Computed values

rhombohedral Cs2PdNp3O12 in R-3m, no. 166 / r2SCAN shifted to the HSE06 gap / refractive index at long wavelengths: 2.24 / electronic permittivity: 5.00 / refractive index at 589 nm: 2.36 / birefringence at long wavelengths: 0.116 / birefringence at 589 nm: 0.147 / onset of direct absorption at 1 per μm: 3.18 eV
PbCuScSe3 in Cmcm / r2SCAN shifted to the HSE06 gap+SOC / refractive index at long wavelengths: 3.37 / electronic permittivity: 11.3 / refractive index at 589 nm: 4.53 / birefringence at long wavelengths: 0.123 / birefringence at 589 nm: 0.171 / onset of direct absorption at 1 per μm: 1.84 eV
cubic RaHfS3 in Pm-3m, no. 221 / r2SCAN+rVV10 shifted to the HSE06 gap / refractive index at long wavelengths: 2.73 / electronic permittivity: 7.48 / refractive index at 589 nm: 3.26 / onset of direct absorption at 1 per μm: 1.89 eV / calculated onset above band gap: 0.36 eV / onset of direct absorption at 10 per μm: 2.35 eV
triclinic C20H10N4O2 in P-1, no. 2 / r2SCAN+rVV10 shifted to the HSE06 gap / refractive index at long wavelengths: 2.12 / electronic permittivity: 4.49 / refractive index at 589 nm: 2.67 / birefringence at long wavelengths: 0.901 / birefringence at 589 nm: 2.080 / onset of direct absorption at 1 per μm: 1.84 eV
monoclinic NaLiZn2H6 in C2/c, no. 15 / r2SCAN shifted to the HSE06 gap / refractive index at long wavelengths: 1.81 / electronic permittivity: 3.28 / refractive index at 589 nm: 1.86 / birefringence at long wavelengths: 0.068 / birefringence at 589 nm: 0.081 / Abbe number: 22
C20H18Br2O4 in P-1 / r2SCAN+rVV10 shifted to the HSE06 gap / refractive index at long wavelengths: 1.81 / electronic permittivity: 3.26 / refractive index at 589 nm: 1.87 / birefringence at long wavelengths: 0.259 / birefringence at 589 nm: 0.318 / Abbe number: 16
rhombohedral Rb5CuP2 in R-3m, no. 166 / r2SCAN+rVV10 shifted to the HSE06 gap / refractive index at long wavelengths: 2.38 / electronic permittivity: 5.68 / refractive index at 589 nm: 2.84 / birefringence at long wavelengths: 0.276 / birefringence at 589 nm: 0.542 / onset of direct absorption at 1 per μm: 2.23 eV
GeAs2Se4 in R-3m / r2SCAN+rVV10 shifted to the HSE06 gap / refractive index at long wavelengths: 5.79 / electronic permittivity: 33.6 / refractive index at 589 nm: 6.17 / birefringence at long wavelengths: 0.567 / birefringence at 589 nm: 2.682 / onset of direct absorption at 1 per μm: 0.92 eV
monoclinic BaSeF in C2/m, no. 12 / r2SCAN+rVV10 shifted to the HSE06 gap / refractive index at long wavelengths: 2.02 / electronic permittivity: 4.07 / refractive index at 589 nm: 2.08 / birefringence at long wavelengths: 0.232 / birefringence at 589 nm: 0.260 / Abbe number: 20
tetragonal TaMoO4 in I4_1md, no. 109 / r2SCAN+U shifted to the HSE06 gap / refractive index at long wavelengths: 2.82 / electronic permittivity: 7.94 / refractive index at 589 nm: 3.05 / birefringence at long wavelengths: 0.427 / birefringence at 589 nm: 1.519 / onset of direct absorption at 1 per μm: 1.31 eV
monoclinic Ce2Ti2SiO9 in C2/m, no. 12 / r2SCAN+U shifted to the HSE06 gap / refractive index at long wavelengths: 2.05 / electronic permittivity: 4.21 / refractive index at 589 nm: 2.18 / birefringence at long wavelengths: 0.080 / birefringence at 589 nm: 0.083 / onset of direct absorption at 1 per μm: 2.06 eV
CsRe(H3PO4)(HPO4)2 in P-1 / r2SCAN shifted to the HSE06 gap / refractive index at long wavelengths: 1.67 / electronic permittivity: 2.78 / refractive index at 589 nm: 1.69 / birefringence at long wavelengths: 0.186 / birefringence at 589 nm: 0.223 / Abbe number: 29
triclinic C10H12AgF3N2O2 in P-1, no. 2 / r2SCAN+rVV10 shifted to the HSE06 gap / refractive index at long wavelengths: 1.69 / electronic permittivity: 2.85 / refractive index at 589 nm: 1.72 / birefringence at long wavelengths: 0.093 / birefringence at 589 nm: 0.105 / Abbe number: 27
C5H6AgClN2O4 in P-1 / r2SCAN+rVV10 shifted to the HSE06 gap / refractive index at long wavelengths: 1.75 / electronic permittivity: 3.07 / refractive index at 589 nm: 1.79 / birefringence at long wavelengths: 0.299 / birefringence at 589 nm: 0.346 / Abbe number: 26
GaAlN2 in Pmc21 / r2SCAN shifted to the HSE06 gap / refractive index at long wavelengths: 2.10 / electronic permittivity: 4.43 / refractive index at 589 nm: 2.15 / birefringence at long wavelengths: 0.031 / birefringence at 589 nm: 0.034 / Abbe number: 35; vs experiment: Al0.5Ga0.5N (alloy, P63mc): electronic permittivity = 4.4 (film, in the basal plane, infrared ellipsometry)
rhombohedral K4Y3US8 in R-3m, no. 166 / r2SCAN+rVV10 shifted to the HSE06 gap / refractive index at long wavelengths: 2.32 / electronic permittivity: 5.39 / refractive index at 589 nm: 1.99 / birefringence at long wavelengths: 0.303 / birefringence at 589 nm: 0.158 / onset of direct absorption at 1 per μm: 1.08 eV
Tl2Ag2ThS4 in C2/m / r2SCAN+rVV10 shifted to the HSE06 gap / refractive index at long wavelengths: 2.73 / electronic permittivity: 7.47 / refractive index at 589 nm: 3.02 / birefringence at long wavelengths: 0.077 / birefringence at 589 nm: 0.082 / onset of direct absorption at 1 per μm: 2.34 eV
EuAg2SnS4 in I222 / r2SCAN shifted to the HSE06 gap / refractive index at long wavelengths: 2.60 / electronic permittivity: 6.76 / refractive index at 589 nm: 2.68 / birefringence at long wavelengths: 0.196 / birefringence at 589 nm: 0.214 / onset of direct absorption at 1 per μm: 1.60 eV
orthorhombic CsLiCu2I4 in I222, no. 23 / r2SCAN+rVV10 shifted to the HSE06 gap / refractive index at long wavelengths: 1.90 / electronic permittivity: 3.61 / refractive index at 589 nm: 1.96 / birefringence at long wavelengths: 0.055 / birefringence at 589 nm: 0.049 / Abbe number: 21
orthorhombic Li4GeO4 (lithium orthogermanate) in Cmcm, no. 63 / r2SCAN shifted to the HSE06 gap / refractive index at long wavelengths: 1.65 / electronic permittivity: 2.74 / refractive index at 589 nm: 1.67 / birefringence at long wavelengths: 0.038 / birefringence at 589 nm: 0.040 / Abbe number: 56
rhombohedral CsTl2BiBr6 in R3, no. 146 / r2SCAN+rVV10 shifted to the HSE06 gap / refractive index at long wavelengths: 2.01 / electronic permittivity: 4.05 / refractive index at 589 nm: 2.10 / birefringence at long wavelengths: 0.014 / birefringence at 589 nm: 0.016 / Abbe number: 15
Na2GdTbO4 in I-4m2 / r2SCAN shifted to the HSE06 gap / refractive index at long wavelengths: 1.85 / electronic permittivity: 3.43 / refractive index at 589 nm: 1.88 / birefringence at long wavelengths: 0.033 / birefringence at 589 nm: 0.034 / Abbe number: 39
monoclinic Tl2Ni(SeO4)2·6H2O in P2_1/c, no. 14 / r2SCAN+U shifted to the HSE06 gap / refractive index at long wavelengths: 1.70 / electronic permittivity: 2.89 / refractive index at 589 nm: 1.72 / birefringence at long wavelengths: 0.008 / birefringence at 589 nm: 0.008 / Abbe number: 39; vs experiment: refractive index = 1.6378 (Tutton's salt, at 589 nm, least principal value), size of the birefringence = 0.0182 (monoclinic Tutton's salt, single crystal, at 589 nm)
monoclinic K2CeUN4 in P2/m, no. 10 / r2SCAN shifted to the HSE06 gap / refractive index at long wavelengths: 2.42 / electronic permittivity: 5.84 / refractive index at 589 nm: 2.57 / birefringence at long wavelengths: 0.520 / birefringence at 589 nm: 0.628 / Abbe number: 11
monoclinic Cs2TlSbBr6 in P2_1/c, no. 14 / r2SCAN shifted to the HSE06 gap+SOC / refractive index at long wavelengths: 2.19 / electronic permittivity: 4.79 / refractive index at 589 nm: 2.43 / birefringence at long wavelengths: 0.087 / birefringence at 589 nm: 0.337 / onset of direct absorption at 1 per μm: 1.79 eV
monoclinic GdGaGe2O7 in P2_1/c, no. 14 / r2SCAN shifted to the HSE06 gap / refractive index at long wavelengths: 1.84 / electronic permittivity: 3.40 / refractive index at 589 nm: 1.87 / birefringence at long wavelengths: 0.056 / birefringence at 589 nm: 0.058 / Abbe number: 48
monoclinic Tl3PrY2Se6 in C2/m, no. 12 / r2SCAN+rVV10 shifted to the HSE06 gap / refractive index at long wavelengths: 2.72 / electronic permittivity: 7.42 / refractive index at 589 nm: 2.99 / birefringence at long wavelengths: 0.076 / birefringence at 589 nm: 0.101 / onset of direct absorption at 1 per μm: 2.75 eV
triclinic C18H16N2O6 in P-1, no. 2 / r2SCAN+rVV10 shifted to the HSE06 gap / refractive index at long wavelengths: 1.79 / electronic permittivity: 3.21 / refractive index at 589 nm: 1.85 / birefringence at long wavelengths: 0.480 / birefringence at 589 nm: 0.554 / Abbe number: 18
FrRb2I3 in P-3m1 / r2SCAN+rVV10 shifted to the HSE06 gap / refractive index at long wavelengths: 1.71 / electronic permittivity: 2.92 / refractive index at 589 nm: 1.75 / birefringence at long wavelengths: 0.004 / birefringence at 589 nm: 0.005 / Abbe number: 27
monoclinic CaY2Po4 in P2/m, no. 10 / r2SCAN+rVV10 shifted to the HSE06 gap / refractive index at long wavelengths: 2.93 / electronic permittivity: 8.60 / refractive index at 589 nm: 3.68 / birefringence at long wavelengths: 0.180 / birefringence at 589 nm: 0.622 / onset of direct absorption at 1 per μm: 2.24 eV
orthorhombic NaLi2MnO4 in Pmn2_1, no. 31 / r2SCAN+U shifted to the HSE06 gap / refractive index at long wavelengths: 1.87 / electronic permittivity: 3.49 / refractive index at 589 nm: 1.93 / birefringence at long wavelengths: 0.010 / birefringence at 589 nm: 0.013 / Abbe number: 19
monoclinic Rb2Sb4S7 in P2_1/c, no. 14 / r2SCAN+rVV10 shifted to the HSE06 gap / refractive index at long wavelengths: 2.77 / electronic permittivity: 7.65 / refractive index at 589 nm: 3.35 / birefringence at long wavelengths: 0.523 / birefringence at 589 nm: 1.045 / onset of direct absorption at 1 per μm: 2.17 eV